Compound; Symmetry; System; observed; Functional; Remark; Result
SnPbSi2O8; Pm; -; -; PBEsol; -; volume 10.4 Å³ per atom
magnesium aluminum hafnium oxide (MgAl2HfO6); Imm2, No. 44; -; -; PBEsol; -; computed band gap 3.92 eV
La4S5O; Cm, No. 8; -3.6% biaxial strain in the (001) plane; -; PBE; -; "longest distance from S to its first shell of neighbours 3.418 Å; strain normal to the (001) plane 4.124 %"
fcc indium; -; -; In (I4/mmm): volume = 26.14 Å³/atom (diffraction); CHGNet 0.3.0 (machine-learned potential); -; volume 27.8 Å³ per atom
WMoSe2Te2; P3m1, No. 156; -2% biaxial strain in the (0001) plane; -; MS2; -; mean electron mass 0.48 electron masses
SnGe3S2Se2; Pm; -; -; LDA; -; mean electron mass 0.34 electron masses
barium strontium titanium oxide (Ba2SrTi3O9); Cmmm, No. 65; -0.8% uniaxial strain along [100]; -; PBEsol; doubtful; hole mass (harmonic mean over directions) 1.112 m_e
KLaHf2O6; P4/mmm; at 6 GPa; -; PBEsol+D3(BJ)-ATM; -; computed band gap 3.52 eV
Hg2Zn5S6Se; R3m, No. 160; -0.75% biaxial strain in the (0001) plane; -; PBE; doubtful: the gap is so narrow that the bands may be crossed or inverted; computed band gap 0.03 eV
Ga2Al3BSb6; P3m1, No. 156; -; -; PET-OMAD-S (machine-learned potential); without LO-TO splitting; top optical phonon 517 cm⁻¹
Ge3Si3N8; Pm, No. 6; +0.75% biaxial strain in the (001) plane; -; SCAN; -; hole mass (harmonic mean over directions) 1.215 m_e
magnesium chromium manganese fluoride (Mg2CrMnF10); P21/c, No. 14; -; -; r2SCAN; -; net moment 0.50 μB per atom